Task: estimate the HSE06 result for KGaI2 (No. 63).
Answer: calculated min. direct gap 2.63 eV

Task: estimate the HSE06 result for Tl3CdCl5 (No. 140).
Answer: calculated min. direct gap 3.51 eV

Task: estimate the HSE06+D3 result for Cu4TeI2 (No. 164).
Answer: calculated min. direct gap 1.60 eV, mass per unit volume 6.77 g/cm³ and ΔE vs. competing phases 50 meV/atom

Q: What does HSE06 give for Na2ZnS2 (No. 72)?
A: The calculated min. direct gap is 3.66 eV.

Q: What does HSE06 give for pyrochlore yttrium pyrogermanate (No. 227)?
A: The calculated min. direct gap is 5.31 eV.

Q: What does HSE06 give for PbThF6 (P21/m)?
A: The calculated min. direct gap is 6.86 eV.

Q: What does r2SCAN+rVV10 give for KBaP7 (No. 11)?
A: The calculated min. direct gap is 1.27 eV.

Task: estimate the HSE06 result for Au3TaTe4 (No. 215).
Answer: calculated min. direct gap 1.95 eV

Task: estimate the HSE06 result for Mg4TeSe2S (P-4m2).
Answer: calculated min. direct gap 3.05 eV

Q: What does HSE06 give for half-Heusler yttrium platinum antimonide?
A: The calculated min. direct gap is 0.79 eV.
In the lab, it shows a band gap of 0.16 eV (high-temperature resistivity).

Q: What does HSE06 give for ZnGeWO6 (No. 149)?
A: The calculated min. direct gap is 3.99 eV.

Task: estimate the HSE06 result for AgPb4O4Cl (No. 85).
Answer: calculated min. direct gap 3.42 eV

Q: What does r2SCAN+D4 give for Li3BiO3 (No. 147)?
A: The calculated min. direct gap is 3.34 eV.

Q: What does HSE06 give for ilmenite-type potassium metaantimonate?
A: The calculated min. direct gap is 4.62 eV.

Task: estimate the HSE06 result for InGaO2Cl2 (P2/c).
Answer: calculated min. direct gap 4.62 eV

Q: What does HSE06 give for Na2ZrCl6 (R-3)?
A: The calculated min. direct gap is 4.95 eV.

Task: estimate the HSE06 result for Rb2Si5O11 (No. 5).
Answer: calculated min. direct gap 6.09 eV

Q: What does HSE06 give for cubic lanthanum oxyfluoride (No. 216)?
A: The calculated min. direct gap is 6.73 eV.

Q: What does r²SCAN give for ilmenite-type ZnSiO3 (R-3)?
A: The calculated min. direct gap is 4.93 eV.

Q: What does HSE06 give for La3CuBeS6 (No. 173)?
A: The calculated min. direct gap is 2.41 eV.

Task: estimate the HSE06+D3 result for Li2PdCl6 (No. 148).
Answer: calculated min. direct gap 2.99 eV, mass per unit volume 3.06 g/cm³ and ΔE vs. competing phases -23 meV/atom

Task: estimate the HSE06 result for MgZnSnSe4 (I-4).
Answer: calculated min. direct gap 1.92 eV

Q: What does r²SCAN give for calcium magnesium silicide (CaMgSi) (No. 62)?
A: The calculated min. direct gap is 0.18 eV.
Experiment gives it a band gap of 0.26 eV (photoemission).

Q: What does HSE06 give for zircon-type ScVO4 (I41/amd)?
A: The calculated min. direct gap is 4.17 eV.
Measurements on it find an optical gap of 3.49 eV (77 K, lowest band of the luminescence excitation spectrum).